SCAN+rVV10 gives VNi2Si [P21/m] a reflectance at 589 nm of 58.00 %, a refractive index at 589 nm of 3.571, an extinction coefficient at 589 nm of 3.621, a refractive index at 193 nm of 1.820 and an extinction coefficient at 193 nm of 1.947. HSE06 gives Ta2Nb4FeIr [Pm] (remark: doubtful: it includes the strain energy of another functional's geometry) a formation energy of -0.1 eV/atom. SevenNet-l3i5 (machine-learned potential) gives UGeO4 [I4_1/amd] a lowest optical phonon at the zone centre (negative if imaginary) of 83.53 cm⁻¹. vdW-DF-cx predicts that NbAu2Co [P4/mmm] (on the lattice of NbIr2Co) has a net magnetic moment of 0.0 μB/atom. HSE06 gives In3AlN2As2 [Cm] a density of states within about 0.2 eV of the Fermi level of 0.090 states/eV per atom. AM05 predicts that MgY2Ag [Fm-3m] (remark: doubtful: it includes the strain energy of another functional's geometry) has a formation energy of -0.1 eV/atom. HSE06 predicts that Pb3ZnSSe3 [Cm] has a mean distance from the Zn site to its 6 nearest neighbours of 2.894 Å. r²SCAN predicts that HfGeS4 [I4_1/a] has a density of 5.452 g/cm³, a mean distance to the nearest neighbour of 2.309 Å, a lattice constant a of 5.920 Å, a lattice constant c of 13.19 Å and a mean distance from the S site to its first shell of neighbours of 2.256 Å. r2SCAN+D3(BJ) predicts that C6H6N4O2 [P-1] (+3% biaxial strain in the (001) plane, other dimensions held) has an energy relative to the unstrained cell of 2.270 meV/atom and a mean in-plane stress, positive in tension of 1.238 GPa. rev-vdW-DF2 predicts that WS2 [P-6m2] (external pressure of 1 GPa) has a computed smallest direct gap of 1.833 eV. In experiments on WS2 (P63/mmc), the smallest direct gap is 1.97 eV (roughly, as the A exciton's energy, at an unstated temperature, by spectroscopic ellipsometry, on exfoliated multilayer flakes). GGA-PBEsol gives BiSbSe3 [Pm] an energy relative to the P21/m order of -1.044 meV/atom. GGA-PBEsol predicts that Sc3CrHf3N8 [R-3m] has a computed band gap of 0.0 eV. evGW0@r2SCAN gives Hg2Be3Se3Te2 [Cm] (under uniaxial strain of -2% in the [010] direction) a computed band gap of 1.3 eV. CHGNet 0.3.0 (machine-learned potential) gives BaHfNb2O8 [P-3m1] a volume of 19 Å³/atom. HSE03 gives Ni4Cu5Al3 [P3m1] a density of states within about 0.4 eV of the Fermi level of 0.333 states/eV per atom. HSE03 predicts that Fe2CoPdNi4 [P4/mmm] (at the lattice parameters of Fe2PtPdNi4) has a net magnetic moment of 1.5 μB/atom. SevenNet-l3i5 (machine-learned potential) gives Ir2PtPd [P4/mmm] an elastic constant C44 of 96.17 GPa, a Poisson's ratio (Hill average) of 0.364, a longitudinal speed of sound in a polycrystal of 4.456 km/s, a transverse speed of sound in a polycrystal of 2.061 km/s and an elastic Debye temperature of 280.1 K. HSE06 predicts that Zr6GeSi [P-6m2] has a density of states within about 0.2 eV of the Fermi level of 0.553 states/eV per atom. r2SCAN-L gives Hf2SnS4Te2 [P3m1] a density of states within about 0.2 eV of the Fermi level of 0.194 states/eV per atom. r²SCAN predicts that Ta5Mo3N8 [Amm2] has a bulk modulus of 359 GPa. r²SCAN predicts that In5AuSb6 [C222] has a density of states within about 0.4 eV of the Fermi level of 0.380 states/eV per atom. HSE06 predicts that Na2PbSiSe4 [I-42m] (on the lattice of Na2BaSiSe4) has a computed band gap of 2.4 eV. SevenNet-l3i5 (machine-learned potential) predicts that NbTi6Mo [P4/mmm] has a shear modulus (Hill average) of 12.52 GPa, a Young's modulus (Hill average) of 36.46 GPa, an elastic constant C11 of 158.2 GPa, an elastic constant C12 of 136.4 GPa, an elastic constant C13 of 121.0 GPa and an elastic constant C33 of 163.5 GPa. MACE-MPA-0 (machine-learned potential) gives PbCdSTe [R3m] (+3% biaxial strain in the (0001) plane) an energy relative to the unstrained cell of 9.805 meV/atom and a mean in-plane stress, positive in tension of 1.836 GPa.